Simulation summary

hafnium trisulfide (P21/m), titanium-for-hafnium substitution, 1 of 8 replaced; HSE06+D3(BJ); computed widest DOS gap near the Fermi level EF 1.837 eV; computed HOMO-LUMO gap 1.837 eV [experimental value: undoped HfS3 (monoclinic P2_1/m, P21/m): band gap = 2.45 eV (single crystal, UV-VIS absorption)]
Ti3V, (110)-oriented film, with a thickness of about 11 Å; LDA; computed energy gap 0.00 eV
MgZn2O3 (P-3m1), neutral oxygen vacancy defect (next to 6 Zn), 24-atom supercell, referenced to the pure elements; LDA (remark: doubtful: it includes the strain energy of another functional's geometry); formation energy E_f 4.72 eV
wolframite-type gallium tantalate, selenium-for-oxygen substitution (next to 1 Ga and 2 Ta), 1 of 16 replaced; r2SCAN; computed widest DOS gap near the Fermi level EF 2.287 eV; computed HOMO-LUMO gap 2.287 eV [experimental value: undoped GaTaO4 (P2/c): band gap = 4.61 eV (powder, diffuse reflectance)]
Sr2Ga2Al (C2/m), (010) face, slab thickness = 6.9 Å; PBEsol; DOS near EF (about ±0.2 eV) 0.574 states/eV per atom
ordered Mg0.8Zn0.2Cu (P4/mmm); PBEsol (remark: without LO-TO splitting); highest phonon wavenumber at q = 0 (without LO–TO splitting) 287 cm^-1
AgAl (P21/m), neutral oxygen interstitial, 32-atom cell, Ag-rich growth conditions; r2SCAN; formation energy E_f -3.19 eV
VRh3 (Pm-3m), manganese-for-vanadium substitution, 1 of 8 replaced; PBEsol; substitution energy 1.16 eV
Bi5SbSe3Te6, sheet; HSE06 (remark: doubtful); E_vac − E_VBM 5.81 eV
SrLa4Ag5 (P4/mmm), (110) face, slab thickness = 8.0 Å; HISS (remark: doubtful: the cells may differ in a second way, such as a distortion that only some of them made, so their differences needn't come from the stated change); work function φ 2.89 eV
MgTi2C (R-3m), (11-20) surface, 6.1 Å film; r2SCAN+D3(BJ); DOS near EF (about ±0.2 eV) 0.952 states/eV per atom
MgZr6Sn (P-6m2); N12; DOS near EF (about ±0.4 eV) 0.967 states/eV per atom
VNiP (P-62m), neutral nickel vacancy defect, 27-atom supercell, referenced to the pure elements; r2SCAN; formation energy E_f 1.14 eV
Pb2Ti4O9F2 (C2/m), neutral Pb vacancy, 34-atom cell; HISS (remark: doubtful); computed widest DOS gap near the Fermi level EF 2.713 eV [experimental value: undoped Pb2Ti4O9F2 (C2/m): optical gap = 3.0 eV (at an unstated temperature, by diffuse reflectance spectroscopy)]
YNiCuSi2 (I-4m2), (100) face, slab thickness = 5.9 Å; LDA; DOS near EF (about ±0.2 eV) 0.681 states/eV per atom
V6NiP (P3); SevenNet-l3i5 (machine-learned potential) (remark: doubtful: it includes the strain energy of another functional's geometry); formation energy per atom -0.38 eV/atom